Calculated properties

| Formula | Space group | Case | lab value | Method | Remark | Result |
|---|---|---|---|---|---|---|
| HfVS4 | P-3m1 | - | - | r2SCAN+rVV10 | - | mean density of states in a window of roughly ±0.4 eV centred on E<sub>F</sub> 0.348 states/eV per atom; DOS spin polarization near E<sub>F</sub> 84.01 %; largest local magnetic moment (spin contribution) 1.273 Bohr magnetons |
| monoclinic ordered W<sub>0.125</sub>Mo<sub>0.875</sub>N | Cm | at 3 gigapascals | - | revPBE | - | mean density of states in a window of roughly ±0.4 eV centred on E<sub>F</sub> 0.404 states/eV per atom |
| monoclinic GaB<sub>3</sub>N<sub>2</sub>P<sub>2</sub> | Cm | +1% (001) biaxial strain | - | GFN1-xTB (tight binding) | - | mean density of states in a window of roughly ±0.4 eV centred on E<sub>F</sub> 0.118 states/eV per atom |
| AuAgGa4 | Pmn21 | - | - | PW91 | - | mean density of states in a window of roughly ±0.4 eV centred on E<sub>F</sub> 0.330 states/eV per atom |
| monoclinic ordered Ta<sub>0.5</sub>Nb<sub>0.5</sub>N | C2 | +1% (010) biaxial strain | - | RPBE | - | mean density of states in a window of roughly ±0.4 eV centred on E<sub>F</sub> 0.135 states/eV per atom |
| orthorhombic PdSeS | Pca2<sub>1</sub> | +1% (001) biaxial strain | - | rev-vdW-DF2 | doubtful | mean density of states in a window of roughly ±0.4 eV centred on E<sub>F</sub> 0.250 states/eV per atom |
| VO2 | I4/m | - | - | DFT (PBE) | - | mean density of states in a window of roughly ±0.4 eV centred on E<sub>F</sub> 0.472 states/eV per atom; DOS spin polarization near E<sub>F</sub> 96.66 %; largest local magnetic moment (spin contribution) 1.032 Bohr magnetons; energy difference ΔE with respect to the Pnma phase 20.73 meV per atom |
| orthorhombic MnP | Pnma | - | ordered moment 1.3 μB (for Mn) | DFT (PBEsol) | - | mean density of states in a window of roughly ±0.4 eV centred on E<sub>F</sub> 0.711 states/eV per atom; DOS spin polarization near E<sub>F</sub> -20.96 %; largest local magnetic moment (spin contribution) 1.317 Bohr magnetons |
| hexagonal W<sub>6</sub>AlSiC<sub>4</sub> | P-6m2 | with the lattice vectors of Ti<sub>6</sub>AlSiC<sub>4</sub> | - | r2SCAN+rVV10 | - | mean density of states in a window of roughly ±0.4 eV centred on E<sub>F</sub> 0.601 states/eV per atom |
| La2Zn17 | R-3m | - | - | DFT (PBE) | - | mean density of states in a window of roughly ±0.4 eV centred on E<sub>F</sub> 0.276 states/eV per atom |
| orthorhombic Nb<sub>3</sub>TiO<sub>8</sub> | Cmmm | - | - | DFT-LDA | - | mean density of states in a window of roughly ±0.4 eV centred on E<sub>F</sub> 0.524 states/eV per atom |
| rhombohedral Fe<sub>3</sub>Co<sub>3</sub>S<sub>8</sub> | R-3m | -1.5% (0001) biaxial strain | - | DFT (PBE) | - | mean density of states in a window of roughly ±0.4 eV centred on E<sub>F</sub> 0.777 states/eV per atom; DOS spin polarization near E<sub>F</sub> -19.25 %; largest local magnetic moment (spin contribution) 1.435 Bohr magnetons; E<sub>strain</sub> 3.685 meV per atom; avg. in-plane stress (+ = tension) -2.708 GPa |
| monoclinic InLiSe | C2/m | at 4 gigapascals | - | DFT (PBE) | - | mean density of states in a window of roughly ±0.4 eV centred on E<sub>F</sub> 0.148 states/eV per atom |
| trigonal ordered PtS<sub>1.4</sub>Se<sub>0.6</sub> | P3m1 | ordered P3m1 structure with 20% unlike-atom pairs | - | DFT-LDA | - | mean density of states in a window of roughly ±0.4 eV centred on E<sub>F</sub> 0.190 states/eV per atom |
| hexagonal TiSSe | P6<sub>3</sub>mc | - | - | DFT (PBEsol) | doubtful | mean density of states in a window of roughly ±0.4 eV centred on E<sub>F</sub> 0.386 states/eV per atom |
| monoclinic TaVSe<sub>5</sub> | C2/m | - | - | DFT (PBE) | - | mean density of states in a window of roughly ±0.4 eV centred on E<sub>F</sub> 0.663 states/eV per atom; DOS spin polarization near E<sub>F</sub> 23.12 %; largest local magnetic moment (spin contribution) 0.891 Bohr magnetons |
| trigonal Hf<sub>3</sub>Nb<sub>3</sub>Al<sub>2</sub>C<sub>4</sub> | P-3m1 | uniaxial [0001] strain of -1.5% | - | DFT (PBE) | - | mean density of states in a window of roughly ±0.4 eV centred on E<sub>F</sub> 0.323 states/eV per atom; E<sub>strain</sub> 2.944 meV per atom; stress along the uniaxial loading direction (positive for tension) -3.999 GPa |
| orthorhombic HfTaSi | Pnma | - | - | PW91 | - | mean density of states in a window of roughly ±0.4 eV centred on E<sub>F</sub> 0.505 states/eV per atom |
| MnFePt2 | Pmmm | +1.6% uniaxial strain along [010] | - | DFT (PBE) | - | mean density of states in a window of roughly ±0.4 eV centred on E<sub>F</sub> 0.645 states/eV per atom; largest local magnetic moment (spin contribution) 3.578 Bohr magnetons; E<sub>strain</sub> 1.842 meV per atom; stress along the uniaxial loading direction (positive for tension) 2.714 GPa |
| trigonal Pd<sub>5</sub>Hg | P3m1 | - | - | r2SCAN+rVV10 | doubtful | mean density of states in a window of roughly ±0.4 eV centred on E<sub>F</sub> 1.175 states/eV per atom |
| monoclinic Ti<sub>8</sub>CN<sub>3</sub> | P2/m | at 6 gigapascals | - | LAK | - | mean density of states in a window of roughly ±0.4 eV centred on E<sub>F</sub> 0.453 states/eV per atom |
| monoclinic ZrTi<sub>5</sub>N<sub>6</sub> | C2/m | - | - | DFT (PBE) | - | mean density of states in a window of roughly ±0.4 eV centred on E<sub>F</sub> 0.397 states/eV per atom |
| orthorhombic VPt<sub>2</sub>Si<sub>3</sub> | Pmc2<sub>1</sub> | - | - | WC | - | mean density of states in a window of roughly ±0.4 eV centred on E<sub>F</sub> 0.354 states/eV per atom |
| monoclinic Ti<sub>2</sub>TaNbO<sub>8</sub> | Pm | (100) biaxial strain, ε<sub>∥</sub> = +2.4%, ε<sub>⊥</sub> = 0 | - | DFT (PBE) | doubtful | mean density of states in a window of roughly ±0.4 eV centred on E<sub>F</sub> 0.515 states/eV per atom |
| WMo2ReS8 | P-6m2, No. 187 | +1% uniaxial strain along [11-20] | - | GFN1-xTB (tight binding) | - | mean density of states in a window of roughly ±0.4 eV centred on E<sub>F</sub> 0.207 states/eV per atom; E<sub>strain</sub> 0.626 meV per atom; stress along the uniaxial loading direction (positive for tension) 1.167 GPa |
| rhombohedral ordered Sn<sub>3.5</sub>Ge<sub>1.5</sub>C<sub>2</sub> | R3m | at 3 gigapascals | - | DFT (PBE) | - | mean density of states in a window of roughly ±0.4 eV centred on E<sub>F</sub> 0.303 states/eV per atom |
| Cu2AsBr | P3m1 | - | - | optB88-vdW | - | mean density of states in a window of roughly ±0.4 eV centred on E<sub>F</sub> 0.424 states/eV per atom |
| HfCo6Ge6 | P6/mmm | - | - | DFT-LDA | - | mean density of states in a window of roughly ±0.4 eV centred on E<sub>F</sub> 0.727 states/eV per atom |
| monoclinic ordered W<sub>0.25</sub>Mo<sub>0.75</sub>Si<sub>2</sub> | C2/m | - | - | DFT (PBEsol) | - | mean density of states in a window of roughly ±0.4 eV centred on E<sub>F</sub> 0.122 states/eV per atom |
| orthorhombic AlB<sub>5</sub>P<sub>6</sub> | Amm2 | - | - | PBE+D3 | - | mean density of states in a window of roughly ±0.4 eV centred on E<sub>F</sub> 0.046 states/eV per atom |
| W3Mo5N8 | Pm | - | - | DFT (PBEsol) | - | mean density of states in a window of roughly ±0.4 eV centred on E<sub>F</sub> 0.384 states/eV per atom |
| cubic Li<sub>2</sub>AgBi | Fm-3m | - | - | DFT-LDA | - | mean density of states in a window of roughly ±0.4 eV centred on E<sub>F</sub> 0.235 states/eV per atom |